PBEsol run on La2Ni2In (space group P4/mbm) finished: density of states within about 0.4 eV of the Fermi level = 0.718 states/eV per atom
PBE run on Hf4Zr2C3N3 (space group Cm), neutral Hf vacancy (VHf) (next to 3 C and 3 N), 24-atom supercell, referenced to the pure elements finished: formation energy = 5.42 eV
PBEsol+U run on scandium aluminum oxide (ScAlO3) (space group R3m), substitutional Ti on the Sc site (TiSc), site fraction 1/7 finished: net spin moment of the cell = 1 μB, largest spin moment on one atom = 0.889 μB
MACE-MPA-0 (machine-learned potential) run on IrCoGeSi (space group P2_1) finished: volume = 12.9 Å³ per atom
HSE06@PBE run on Hf2GeSiO8 (space group I-4) finished: calculated band gap = 6.53 eV
PBEsol run on wurtzite SnC (space group P6_3mc) finished: volume = 15.9 Å³ per atom
PBE run on zircon-type LuPO4(110) slab, 4.8 Å thick film finished: electron affinity = 3.16 eV
PBEsol run on hafnium titanium oxide (HfTiO4) (space group P2_1/m), (010) face, 7.7 Å thick film finished: electron affinity = 3.56 eV
WC run on PVO4(100) slab (space group I-4), 5.2 Å thick film finished: ionization potential = 5.64 eV
r²SCAN run on Ti4IrNi3Si4 (space group Pm), neutral Ir-on-Ni antisite (site 3 of 3), 24-atom cell, from the pure elements finished: formation energy = -0.41 eV
PBEsol run on ScGaN2 (space group Pmn21), (100) surface, 10.0 Å film finished: ionization potential = 4.54 eV
LDA run on Hg2STe (space group R3m), (11-20) surface, 6.6 Å film finished: ionization potential = 5.44 eV
HSE06 run on VCrP2Se8 (space group C2) finished: largest spin moment on one atom = 3.227 μB
PET-OMat-S (machine-learned potential) run on SnGeSSe(110) slab (space group Pmc2_1), 8.8 Å thick film finished: surface energy = 0.20 J/m²
PBEsol run on Nb2CN (space group R-3m), (11-20) surface, 9.4 Å film finished: surface energy = 2.89 J/m²
PBE run on Sc2PdPtSb2 (space group P-4m2) (remark: doubtful: the gap is so narrow that the bands may be inverted) finished: hole mass (harmonic mean over directions) = 0.279 m_e
LDA run on zirconium sulfide (ZrS) (space group P4/nmm), (001) face, 10.7 Å thick film finished: mean distance to the nearest neighbour = 2.541 Å, distance between the film's outermost nuclei = 8.526 Å, shortest distance between two atoms = 2.506 Å
SevenNet-0 (machine-learned potential) run on alpha-cristobalite GeO2 (space group P4_12_12) finished: volume = 15.8 Å³ per atom [lab value: GeO2 (P42/mnm): volume 9.20 Å³/atom (diffraction)]
PBE+D3(BJ) run on NbWS3Se (space group P3m1), As substituting for Se, 25% As (remark: doubtful) finished: density of states within about 0.4 eV of the Fermi level = 0.519 states/eV per atom
PBEsol run on Ca2CuO2Cl2 (space group I4/mmm) finished: volume = 15.6 Å³ per atom [lab value: volume 15.99 Å³/atom (diffraction)]
PBE run on Sr2TiSnO6 (space group I4/m) finished: lattice constant a = 5.647 Å, lattice constant c = 8.107 Å
PET-OMat-S (machine-learned potential) run on post-perovskite CaIrO3, substitutional Ta on the Ir site (TaIr), site fraction 1/6 finished: substitution energy = -6.63 eV
PBE+rVV10L run on Cu2NF (space group P-4m2), neutral Cu vacancy (VCu), 32-atom supercell, referenced to the pure elements (remark: doubtful: it includes the strain energy of another functional's geometry) finished: formation energy = 1.30 eV
PBEsol run on Cd2SeTe (space group P3m1), (11-20) surface, 6.7 Å film finished: surface energy = 0.26 J/m²